Simulation summary

rVV10 gives Cr2 N5 Ti3 [C2/m] (under biaxial strain of +1.6% in the (010) plane) a net moment of 0.40 μB per atom. revPBE gives Mg1 Mn5 S3 Se3 [P3m1] a net moment of 2.08 μB per atom. PBE+D3(BJ) gives CuGaO2 [P3m1] (+0.5% biaxial strain in the (0001) plane) a net moment of 0.03 μB per atom. PBE+U predicts that Co3 K2 O5 Rb2 [P-1] has a net moment of 0.00 μB per atom. r2SCAN meta-GGA gives Ba2 Nb1 O6 Ru1 [P4/mmm] (pressurized to 1.5 GPa) a net moment of 0.10 μB per atom. DFT-LDA predicts that Co1 Rh1 [P-6m2] has a net moment of 1.21 μB per atom. GGA-PBEsol predicts that Mn3 N1 Pt1 [P-4m2] (under biaxial strain of -2.4% in the (001) plane) has a net moment of 0.00 μB per atom. B3LYP predicts that kutnohorite CaMnC2O6 has a net moment of 0.50 μB per atom. GGA-PBEsol gives Fe2 Ni1 [I4/mmm] a net moment of 1.92 μB per atom. In the lab, PtCo (P4/mmm) shows a net moment of 1.2 μB/atom. WC predicts that L11 PtCo has a net moment of 1.07 μB per atom. In the lab, Cr1 Na1 Se2 (R-3m) shows a saturation moment per atom of 0.75 μB (single crystal, in a saturating field, 2 K, SQUID magnetometry). PBEsol+U predicts that Cr1 Na1 Se2 [R-3m] has a net moment of 0.75 μB per atom. GGA-PBEsol predicts that Fe1 Mn1 Ni1 Pt1 [Pmm2] (biaxially strained by -1.5% in the (001) plane, cell otherwise fixed) has a net moment of 0.00 μB per atom. AM05 gives ScTaFe3Pt3 [P-4m2] (+2% biaxial strain in the (001) plane, other dimensions held) a net moment of 0.71 μB per atom. SCAN predicts that F3 Fe2 O1 [Cmcm] (under biaxial strain of +1% in the (001) plane) (remark: not the ground state) has a net moment of 1.50 μB per atom. PBE+U gives cubic perovskite KNiF3 (under uniaxial strain of -2.4% in the [110] direction) a net moment of 0.00 μB per atom. GGA-PBE predicts that NiCu [Pmmn] has a net moment of 0.14 μB per atom.